Simulation summary

PBE0@PBE predicts that rhombohedral Mg2GeHfO6 (space group R3) has a calculated band gap E_g of 6.60 eV.
GW (G0W0 from LDA) predicts that cubic NaCaBr3 (space group Pm-3m) has a calculated band gap E_g of 5.15 eV.
DFT-PBEsol gives tetragonal LaAgPb5 (space group P4/mmm) a calculated band gap E_g of 0.00 eV.
HSE06@PBE predicts that monoclinic ordered Mg0.25Cd0.75S0.5Se0.5 (space group Cm) (-3% biaxial strain in the (001) plane, other dimensions held) has a calculated band gap E_g of 2.03 eV.
DFT-PBE gives tetragonal SrPd2As2 (space group P4/nmm) (on the lattice of SrAu2As2) a calculated band gap E_g of 0.00 eV. Experiment gives unstrained SrPd2As2 (ThCr2Si2 type, collapsed tetragonal, I4/mmm) a band gap of 0 eV (a metal, no gap).
HSE06@PBE gives Mg3ZnO4 (space group Pmmm) (-2% uniaxial strain along [100]) a calculated band gap E_g of 5.02 eV.
DFT-PBE gives pyrite-type SnO2 (space group Pa-3) a calculated band gap E_g of 0.59 eV. In experiments on SnO2 (tetragonal, P42/mnm), the band gap is 3.6 eV.
PBE0 predicts that alpha-GeTe has a calculated band gap E_g of 1.42 eV. Measurements on it find a band gap of 0.6 eV (distorted rock salt).
WC gives wurtzite InP (space group P63mc) a calculated band gap E_g of 0.37 eV. Experimentally, InP (P63mc) has a band gap of 1.42 eV (nanostructure, 300 K, photoluminescence).
DFT-PBEsol gives Mg6CuO7 (space group R-3m) a calculated band gap E_g of 0.00 eV.
hybrid DFT (HSE06) predicts that In3GaTeSe3 (space group P3m1) (+2.4% biaxial strain in the (0001) plane) (remark: doubtful: the gap is so narrow that the bands may be crossed or inverted) has a calculated band gap E_g of 0.12 eV.
GLLB-SC predicts that tetragonal ordered SrTi0.5Zr0.5O3 (space group P4/mmm) has a calculated band gap E_g of 4.77 eV.
HSE06@PBE gives Ta2O5 (space group Cmmm) (-2.4% biaxial strain in the (001) plane) a calculated band gap E_g of 3.99 eV. In the lab, unstrained Ta2O5 (phase not stated) shows a band gap of 4.0 eV.
WC gives monoclinic Hf2TiMoSi4 (space group Pm) (+2% biaxial strain in the (001) plane) a calculated band gap E_g of 0.00 eV.
rev-vdW-DF2 gives trigonal Sn4Pb4C5Ge3 (space group P3m1) a calculated band gap E_g of 0.00 eV.
HSE06@PBE predicts that tetragonal HfGeO4 (space group P-4m2) has a calculated band gap E_g of 2.34 eV.
PBE+D3(BJ) gives As2InB3N6 (space group P3m1) (at 8 GPa) a calculated band gap E_g of 0.00 eV.
TASK gives monoclinic ordered In0.5Ga0.25Al0.25N (space group Pm) (+5.4% shear strain between [001] and [010]) a calculated band gap E_g of 1.66 eV.
hybrid DFT (HSE06) predicts that trigonal K1.5Na0.5CrO4 (-3% uniaxial strain along [0001], other dimensions held) has a calculated band gap E_g of 4.26 eV.
DFT-PBE predicts that tetragonal GeSe2 (space group I-42d) has a calculated band gap E_g of 1.60 eV. As measured, GeSe2 (amorphous) has an optical gap of 2.25 eV.
DFT (LDA) gives rhombohedral InGaO3 (space group R32) (+3% biaxial strain in the (10-10) plane, other dimensions held) a calculated band gap E_g of 1.06 eV. Experiment gives unstrained InGaO3 (β-Ga2O3 type, C2/m) a band gap of 3.3 eV (approximate).
DFT-PBE predicts that delta-WN (at 16 GPa) has a calculated band gap E_g of 0.00 eV.
DFT-PBEsol gives rhombohedral BiScO3 (space group R3c) a calculated band gap E_g of 3.07 eV.
revTPSS predicts that beta-Mg3As2 (space group P-3m1) (+1% biaxial strain in the (10-10) plane) has a calculated band gap E_g of 1.03 eV. In experiments on unstrained Mg3As2 (cubic, Ia-3), the band gap is 2.6 eV.